{"formula": "InGaP2", "sg": "P3m1", "xc": "DFT (LDA)", "enthalpy of formation [eV/atom]": -0.27}
{"formula": "2H-tungsten(IV) selenide", "xc": "DFT (LDA)", "electron band mass [m_e]": 0.49}
{"formula": "SrBiSbB2O7", "sg": "No. 146", "xc": "MACE-MPA-0 (machine-learned potential)", "second-order elastic constant C11 [GPa]": -67.32, "second-order elastic constant C12 [GPa]": 269.6, "second-order elastic constant C13 [GPa]": 50.19, "second-order elastic constant C33 [GPa]": 129.7, "second-order elastic constant C44 [GPa]": -30.68}
{"formula": "Bi2SbS", "sg": "R-3m", "xc": "N12", "remark": "doubtful", "D(E) averaged from about 0.2 eV below to about 0.2 eV above EF [states/eV per atom]": 0.534, "average electron speed at the Fermi level [10⁵ m/s]": 8.698}
{"formula": "WTi2IrO8", "sg": "No. 35", "case": "-1.5% uniaxial strain along [001]", "xc": "PBEsol+DMFT", "largest persistent d-electron local moment in the paramagnet [μ_B]": 0.065, "largest instantaneous d-shell magnetic moment [μ_B]": 1.192, "m*/m_band": 1.028}
{"formula": "Fe4N3", "sg": "No. 139", "case": "spins alternating (110) planes", "xc": "DFT-HSE06", "remark": "doubtful: the run may have ended in a false, metastable or unconverged electronic or spin state", "largest local spin magnetic moment μ_spin [μ_B]": 2.954}
{"formula": "indium(II) sulfide (InS)", "sg": "No. 58", "case": "+1.5% uniaxial strain along [001]", "xc": "r2SCAN50", "calculated minimum direct band gap [eV]": 4.861, "experimental value": "unstrained InS (orthorhombic, Pnnm): smallest direct gap = 2.58 eV (single crystal, 10 K, optical absorption)"}
{"formula": "Rb4CdAs2", "sg": "No. 166", "xc": "DFT-PBEsol", "Debye temperature from elastic constants [K]": 133.5}
{"formula": "Ta3Ni", "sg": "No. 223", "xc": "PET-OMat-S (machine-learned potential)", "remark": "without LO-TO splitting", "top zone-centre optical mode [1/cm]": 259}
{"formula": "NiSi", "sg": "C2/m", "xc": "DFT-PBEsol", "volume per atom [Å³ per atom]": 11.8, "experimental value": "NiSi (Pnma): volume = 12.10 Å³/atom (diffraction)"}
{"formula": "ordered Ga0.5Al0.5Te0.375Se0.125S0.5", "sg": "No. 156", "case": "-4.5% uniaxial strain along [11-20], other dimensions held", "xc": "HSE06+D3", "mean nearest-neighbour (NN) spacing [angstrom]": 2.406, "shortest Te–neighbor distance in the first coordination shell [angstrom]": 2.571, "d_max from Te to its first coordination shell [angstrom]": 2.597}
{"formula": "ordered CdS0.25Se0.75", "sg": "No. 123", "xc": "DFT-r2SCAN", "remark": "doubtful: so small a gap may close between the k-points", "calculated E_gap [eV]": 0.02}
{"formula": "Pd2AgCu3", "sg": "No. 139", "xc": "r2SCAN+D3(BJ)", "volume per atom [Å³ per atom]": 13.3}
{"formula": "Co7Al", "sg": "No. 225", "xc": "DFT-PBEsol", "volume per atom [Å³ per atom]": 10.7}
{"formula": "InCu5Sn2", "sg": "No. 25", "xc": "TPSS", "D(E) averaged from about 0.2 eV below to about 0.2 eV above EF [states/eV per atom]": 0.297}
{"formula": "WC-type ruthenium monoboride", "case": "at 6 GPa", "xc": "SOGGA", "calculated E_gap [eV]": 0.00}
{"formula": "Lu6O6SeS2", "sg": "No. 162", "xc": "DFT-r2SCAN", "volume per atom [Å³ per atom]": 15.8}
{"formula": "La2Te2S", "sg": "R-3m", "case": "-1.5% biaxial strain in the (0001) plane", "xc": "r2SCAN+D3(BJ)", "electron band mass [m_e]": 0.52}
{"formula": "NiInSn", "sg": "No. 99", "case": "at 4 GPa", "xc": "SCAN", "remark": "doubtful", "D(E) averaged from about 0.2 eV below to about 0.2 eV above EF [states/eV per atom]": 0.332}
{"formula": "ordered Ta0.5Nb0.5N", "sg": "No. 164", "case": "-0.75% biaxial strain in the (11-20) plane", "xc": "PBEsol+DMFT", "largest persistent d-electron local moment in the paramagnet [μ_B]": 0.058, "largest instantaneous d-shell magnetic moment [μ_B]": 1.599, "m*/m_band": 1.061}
{"formula": "Ca4Ga6O12S", "sg": "No. 217", "xc": "DFT-r2SCAN", "electron band mass [m_e]": 0.42}
{"formula": "MgBiF6", "sg": "No. 166", "case": "at 8 GPa", "xc": "OFR2", "volume per atom [Å³ per atom]": 11.7}
{"formula": "BiNi2GaO6", "sg": "No. 146", "case": "-1.2% biaxial strain in the (11-20) plane", "xc": "PBEsol+DMFT", "largest persistent d-electron local moment in the paramagnet [μ_B]": 1.787, "largest instantaneous d-shell magnetic moment [μ_B]": 1.861}
{"formula": "Mg5HgSTe5", "sg": "No. 25", "case": "on the lattice of Cd5HgSTe5", "xc": "DFT-r2SCAN", "electron band mass [m_e]": 0.20}